Calculated properties

1. chalcopyrite CdSnAs2 in I-42d: vdW-DF2 lattice constant a 6.408 Å, lattice constant c 12.575 Å; vs lab value: a = 6.09, c = 11.94 Å
2. 2H-SnS2 in P-3m1: r2SCAN+rVV10 (remark: of the electrons alone, at long wavelengths) refractive index 2.60, birefringence 0.452; vs lab value: refractive index 2.85 (at 589 nm, middle principal value), size of the birefringence 0.69 (CdI2 type, single crystal, at 690 nm)
3. Heusler Ni2VSn: vdW-DF3-opt2 spin moment of V 0.94 μB
4. orthorhombic CaCl2 in Pnnm: r2SCAN+rVV10 volume 27.4 Å³/atom; vs lab value: volume 28.09 Å³/atom (diffraction)
5. Bi4GeTe7 in P-3m1: SCAN volume 33.6 Å³/atom
6. Sr2ZnSn2OS6 in P-42_1m: r²SCAN volume 25.0 Å³/atom
7. MnSn2 in I4/mcm: rev-vdW-DF2 spin moment of Mn 2.57 μB; vs lab value: ordered moment 2.33 μB (tetragonal, for Mn, 4.2 K)
8. BaCuSeF in P4/nmm: optB86b-vdW formation energy -2.13 eV/atom
9. half-Heusler TiNiSn: r²SCAN isotropic shear modulus 76.5 GPa, isotropic Young's modulus 194 GPa, isotropic Poisson's ratio 0.265, elastic constant C11 247 GPa, elastic constant C12 82.5 GPa, elastic constant C13 82.5 GPa; vs lab value: shear modulus 67.5 GPa (half-Heusler, isotropic polycrystal, printed as c44, RUS), Young's modulus 171.6 GPa (half-Heusler, polycrystal, RUS), Poisson's ratio 0.271 (half-Heusler, polycrystal, hot-pressed)
10. hcp Tb: vdW-DF-cx (remark: 4f moments left out) net magnetic moment 0.00 μB/atom; vs lab value: saturation moment per atom 9.34 μB (low-temperature saturation magnetization)
11. tetragonal Mo5Si3 in I4/mcm: optB86b-vdW net magnetic moment 0.00 μB/atom
12. Ca3Fe2Si3O12 in Ia-3d: RPBE isotropic shear modulus 69.3 GPa, isotropic Young's modulus 175 GPa, isotropic Poisson's ratio 0.262, elastic constant C11 219 GPa, elastic constant C12 74.4 GPa, elastic constant C13 74.4 GPa; vs lab value: shear modulus 90 GPa (andradite garnet), C11 289 GPa (andradite, garnet, single crystal, 298 K, 96 mol% andradite), C12 92 GPa (andradite, garnet, single crystal, 298 K, 96 mol% andradite)
13. Sc5Pb3 in P6_3/mcm: revPBE net magnetic moment 0.00 μB/atom
14. chalcopyrite CuGaTe2 in I-42d: HSE06+D3 formation energy -0.34 eV/atom; vs lab value: formation enthalpy -168.2 kJ/mol
15. KInSe2 in C2/c: PBEsol calculated least direct gap 1.50 eV; vs lab value: KInSe2 (C2/c): optical gap 2.71 eV (at an unstated temperature, from a Tauc plot of absorption, on a film)
16. orthoferrite YbFeO3: B3LYP spin moment of Yb 0.98 μB, spin moment of Fe 3.92 μB